First-principles data

Cu2ZnSnS4 (space group I-42m), Fe substituting for Sn, 1 in 4 | r2SCAN+rVV10 | calculated largest energy gap near the Fermi level 0.221 eV | calculated gap between the highest occupied and lowest unoccupied levels 0.000 eV
Ga2Ag2S3Te (space group C2), substitutional germanium on the gallium site (Ge_Ga), substituted fraction x = 1/8 | r2SCAN | calculated largest energy gap near the Fermi level 0.710 eV | calculated gap between the highest occupied and lowest unoccupied levels 0.000 eV
Al3Sc4N7 (space group C2/m) | LDA | calculated largest energy gap near the Fermi level 0.540 eV | calculated gap between the highest occupied and lowest unoccupied levels 0.540 eV
KGdTe2 (space group R-3m) | r2SCAN | calculated largest energy gap near the Fermi level 1.302 eV | calculated gap between the highest occupied and lowest unoccupied levels 1.302 eV
Al2FeLaO6 (space group R3) | MS-B86bl (remark: not the ground state; doubtful) | calculated largest energy gap near the Fermi level 1.774 eV
Ga2In2Se5Te (space group P1) | HSE06+D3(BJ) | calculated largest energy gap near the Fermi level 0.908 eV | calculated gap between the highest occupied and lowest unoccupied levels 0.908 eV
Sr5As3H (space group P63/mcm) | GW (G0W0@r2SCAN) | calculated largest energy gap near the Fermi level 1.546 eV | calculated gap between the highest occupied and lowest unoccupied levels 1.546 eV
monoclinic lanthanum oxyorthosilicate, substitutional bromine on the oxygen site (Br_O) (site 4 of 5), substituted fraction x = 1/40 | PBEsol | calculated largest energy gap near the Fermi level 4.319 eV | calculated gap between the highest occupied and lowest unoccupied levels 0.119 eV; vs experiment: La2SiO5 (P21/c): optical gap 4.94 eV (undoped, indirect-allowed Tauc plot, diffuse reflectance)
CsSn2Br5 (space group Fmmm) | HSE06 | calculated largest energy gap near the Fermi level 3.183 eV | calculated gap between the highest occupied and lowest unoccupied levels 3.183 eV; vs experiment: CsSn2Br5 (I4/mcm): optical gap 3.3 eV (powder, diffuse reflectance)
PbNaCsF6 (space group P312), neutral vacancy on the fluorine sublattice (V_F), 27-atom simulation cell | HSE06 | calculated largest energy gap near the Fermi level 2.492 eV | calculated gap between the highest occupied and lowest unoccupied levels 1.689 eV | total spin moment ms of the cell 1 Bohr magnetons | largest local spin magnetic moment μ_spin 0.185 Bohr magnetons
CaSnO3 (space group R-3), Pb substituting for Sn, 1 in 8 | LAK | calculated largest energy gap near the Fermi level 3.343 eV | calculated gap between the highest occupied and lowest unoccupied levels 3.343 eV; vs experiment: undoped CaSnO3 (R-3): band gap 4.4 eV (powder, optical absorption)
VMgO2 (space group I41/amd) | LC-ωPBE | calculated largest energy gap near the Fermi level 8.576 eV | calculated gap between the highest occupied and lowest unoccupied levels 8.576 eV | largest local spin magnetic moment μ_spin 2.387 Bohr magnetons